Simulation summary

formula & symmetry & system & functional & remark & result & experiment \\
\hline
Mg3CdF8 & P2/m & neutral Mg vacancy (site 2 of 2), 24-atom cell & DFT-LDA & - & computed widest band gap in the vicinity of the Fermi level 4.398 eV; computed electronic gap between occupied and empty levels 0.000 eV & - \\
kesterite-type copper zinc germanium selenide & - & neutral native Se interstitial (Seᵢ), 32-site supercell & HSE06 hybrid DFT & - & computed widest band gap in the vicinity of the Fermi level 0.314 eV; computed electronic gap between occupied and empty levels 0.030 eV & undoped Cu2ZnGeSe4 (I-4): band gap 1.38 eV (powder, diffuse reflectance) \\
boron thiophosphate & I4̄, No. 82 & Si at the B position (Si_{B}), on 1 of 5 sublattice sites & PBEsol+D3(BJ) & - & computed widest band gap in the vicinity of the Fermi level 2.154 eV; computed electronic gap between occupied and empty levels 0.000 eV & undoped BPS4 (alloy, Ibam): band gap 3.3 eV (UV-vis-NIR spectroscopy) \\
ordered Ge₁.₅Si₁.₅N₄ & P6̄, No. 174 & C at the N position (C_{N}) (next to 3 Si), 12.5% C-doped & PBE+D3 & doubtful & computed widest band gap in the vicinity of the Fermi level 1.378 eV & - \\
SbBN₂ & P3̄m1, No. 164 & - & rev-vdW-DF2 & - & computed widest band gap in the vicinity of the Fermi level 1.535 eV; computed electronic gap between occupied and empty levels 1.535 eV & - \\
ordered Cd₀.₅Zn₀.₅S & P4̄m2, No. 115 & Bi at the Cd position (Bi_{Cd}), -1.5% biaxial strain in the (001) plane, 1/8 doping & PBE+D3 & - & computed widest band gap in the vicinity of the Fermi level 1.392 eV; computed electronic gap between occupied and empty levels 0.000 eV & - \\
Cd₃Hg₃S₂Se₄ & P3m1, No. 156 & neutral Hg vacancy (V_{Hg}) (site 2 of 3), 36-site supercell & r2SCAN meta-GGA & - & computed widest band gap in the vicinity of the Fermi level 0.238 eV; computed electronic gap between occupied and empty levels 0.000 eV & - \\
Hf₃SSe₅ & Cm, No. 8 & neutral Se vacancy (V_{Se}) (site 1 of 5), 27-site supercell & optB88-vdW & - & computed widest band gap in the vicinity of the Fermi level 0.979 eV; computed electronic gap between occupied and empty levels 0.000 eV & - \\
ordered In₀.₅GaAl₀.₅O₃ & R3, No. 146 & neutral antisite Ga on the Al sublattice (Ga_{Al}), 40-site supercell & HSE06@PBE & - & computed widest band gap in the vicinity of the Fermi level 4.241 eV; computed electronic gap between occupied and empty levels 4.241 eV & - \\
ordered Mg₀.₅Cd₀.₅S & R3m, No. 160 & - & PBE+D3(BJ) & - & computed widest band gap in the vicinity of the Fermi level 2.119 eV; computed electronic gap between occupied and empty levels 2.119 eV & - \\
Bi2Sb2Te5Se & P1 & - & PBEsol0 & - & computed widest band gap in the vicinity of the Fermi level 1.399 eV; computed electronic gap between occupied and empty levels 1.399 eV & - \\
silica & Ima2, No. 46 & - & HSE06@PBE & - & computed widest band gap in the vicinity of the Fermi level 7.463 eV; computed electronic gap between occupied and empty levels 7.463 eV & SiO2 (quartz, P3121): band gap 9.0 eV (approximate) \\
ordered W₀.₂₅Mo₀.₇₅S₁.₂₅Se₀.₇₅ & Cm, No. 8 & neutral Se vacancy (V_{Se}) (site 2 of 3), 24-site supercell & r²SCAN+D3(BJ) & - & computed widest band gap in the vicinity of the Fermi level 0.276 eV; computed electronic gap between occupied and empty levels 0.276 eV & - \\
ordered W₀.₂₅Mo₀.₇₅S₂ & P6̄m2, No. 187 & neutral antisite W on the Mo sublattice (W_{Mo}) (site 1 of 2), 48-site supercell & GFN1-xTB (tight binding) & doubtful: it relaxed to a cell whose proportions differ from the given one's by over 8% & computed widest band gap in the vicinity of the Fermi level 0.662 eV; computed electronic gap between occupied and empty levels 0.662 eV & - \\
CdZnSSe & Pmm2 & under +0.75% of biaxial strain in the (100) plane ({100} on the underlying tetragonal axes) & HSE06 hybrid DFT & - & computed widest band gap in the vicinity of the Fermi level 1.973 eV; computed electronic gap between occupied and empty levels 1.973 eV & Cd0.5Zn0.5S0.5Se0.5 (wurtzite, P63mc): band gap 2.43 eV (film, 300 K, optical transmission) \\
MgS & P3m1 & neutral S-on-Mg antisite (site 7 of 8), 64-atom cell & HSEsol & - & computed widest band gap in the vicinity of the Fermi level 1.895 eV; computed electronic gap between occupied and empty levels 1.895 eV & - \\
GaAlN2 & P3m1 & - & DFT (PBEsol) & - & computed widest band gap in the vicinity of the Fermi level 2.578 eV; computed electronic gap between occupied and empty levels 2.578 eV & - \\
Cd₅ZnS₂Se₄ & P3m1, No. 156 & neutral native Zn interstitial (Znᵢ), 36-site supercell & r2SCAN meta-GGA & - & computed widest band gap in the vicinity of the Fermi level 0.598 eV & - \\
antifluorite potassium oxide & - & N at the O position (N_{O}), on 1 of 8 sublattice sites & r2SCAN meta-GGA & - & computed widest band gap in the vicinity of the Fermi level 1.187 eV; computed electronic gap between occupied and empty levels 0.000 eV & - \\
ilmenite-type ZnTiO3 & R-3 & neutral Ti vacancy, 40-atom cell & DFT (PBEsol) & - & computed widest band gap in the vicinity of the Fermi level 2.662 eV; computed electronic gap between occupied and empty levels 0.000 eV & undoped ZnTiO3 (R-3): band gap 3.1 eV \\
ordered Mg₀.₂₅Cd₀.₂₅Zn₀.₅O & Pm, No. 6 & - & AM05 & - & computed widest band gap in the vicinity of the Fermi level 0.816 eV; computed electronic gap between occupied and empty levels 0.816 eV & - \\
Ga2AlN3 & P3m1 & neutral Ga interstitial, 36-atom cell & PBE+D3 & - & computed widest band gap in the vicinity of the Fermi level 1.049 eV; computed electronic gap between occupied and empty levels 0.224 eV & Ga2AlN3 (alloy, P63mc): band gap 4.09 eV (film, photoluminescence peak) \\
ordered W₀.₅Mo₀.₅SSe & P3m1, No. 156 & P at the Se position (P_{Se}) (next to 3 Mo), on 1 of 8 sublattice sites & GFN1-xTB (tight binding) & - & computed widest band gap in the vicinity of the Fermi level 0.994 eV; computed electronic gap between occupied and empty levels 0.000 eV & W0.5Mo0.5SSe (alloy, P63/mmc): optical gap 1.74 eV (nanostructure, UV-Vis absorbance) \\
ordered AlSe₀.₅S₀.₅ & P6̄m2, No. 187 & with +1.5% equibiaxial strain parallel to (0001) in the ordered crystal's frame & PBE+D3 & - & computed widest band gap in the vicinity of the Fermi level 1.178 eV; computed electronic gap between occupied and empty levels 1.178 eV & - \\
HfSnO4 & Cmmm & neutral O vacancy (next to 2 Hf and 1 Sn), 24-atom cell & HSE06@PBE & - & computed widest band gap in the vicinity of the Fermi level 3.264 eV; computed electronic gap between occupied and empty levels 3.264 eV & - \\
GeSi2 & C2/m & - & GFN1-xTB (tight binding) & - & computed widest band gap in the vicinity of the Fermi level 0.411 eV; computed electronic gap between occupied and empty levels 0.411 eV & - \\
SnSi₅C₆ & P3m1, No. 156 & - & HSE06 hybrid DFT & - & computed widest band gap in the vicinity of the Fermi level 1.754 eV; computed electronic gap between occupied and empty levels 1.754 eV & - \\
ordered Cd₀.₅Zn₀.₅Te & P3m1, No. 156 & In at the Cd position (In_{Cd}) (site 1 of 3), on 1 of 9 sublattice sites & DFT (PBE) & - & computed widest band gap in the vicinity of the Fermi level 0.513 eV; computed electronic gap between occupied and empty levels 0.000 eV & - \\
WCrS₂Se₂ & P3m1, No. 156 & (0001) biaxial strain, ε_∥ = -2% & HSE06 hybrid DFT & - & computed widest band gap in the vicinity of the Fermi level 0.857 eV; computed electronic gap between occupied and empty levels 0.857 eV & - \\
GaAl₂N₃ & P3m1, No. 156 & neutral Al vacancy (V_{Al}) (site 1 of 2), 24-site supercell & r2SCAN meta-GGA & - & computed widest band gap in the vicinity of the Fermi level 1.248 eV; computed electronic gap between occupied and empty levels 0.476 eV & GaAl2N3 (alloy, P63mc): band gap 4.87 eV (film, optical transmittance and reflectance) \\
Pb3SSeTe & P3m1 & neutral Pb vacancy (next to 3 S and 3 Se), 24-atom cell & DFT (PBEsol) & - & computed widest band gap in the vicinity of the Fermi level 0.582 eV; computed electronic gap between occupied and empty levels 0.000 eV & - \\
InAl₅N₆ & P3m1, No. 156 & Si at the Al position (Si_{Al}) (site 3 of 5), on 1 of 20 sublattice sites & RPBE & - & computed widest band gap in the vicinity of the Fermi level 1.349 eV; computed electronic gap between occupied and empty levels 0.000 eV & - \\